We ran r2SCAN on Ag₂GePbS₄ (Ama2, #40) and found that its E_f is -0.4 eV atom⁻¹. Measurements on Ag2GePbS4 (phase not stated) find a formation enthalpy of -303.6 kJ/mol (298 K, saturated solid solution based on the compound, extrapolated from 240-290 C, EMF).

When Al₉NbTa₂ (Fmmm, #69) (-0.8% uniaxial strain parallel to [001]) is calculated with PET-OMat-S (machine-learned potential), the mean atomic volume is 16 Å^3/atom.

When wurtzite mercury selenide (P6₃mc, #186) is calculated with MACE-MPA-0+D3(BJ) (machine-learned potential), the elastic stiffness constant C44 is 8.43 GPa, the Hill-averaged Poisson ratio is 0.398, the longitudinal sound velocity v_l (polycrystalline) is 2.701 km s⁻¹, the transverse elastic wave velocity in the polycrystal is 1.110 km s⁻¹ and the Debye temperature Θ_D from the average sound velocity is 120.8 K. In experiments on HgSe (F-43m), the Poisson's ratio is 0.361 (isotropic average of measured elastic constants). In experiments on HgSe (zinc blende, F-43m), the Debye temperature is 152 K (from elastic constants).

We ran LDA on LiPd₂Sn (Fm3̄m, #225) and found that its density of states N(E) averaged over approximately E_F ± 0.2 eV is 0.398 states/eV per atom and its average v_F is 8.667 10⁵ m/s.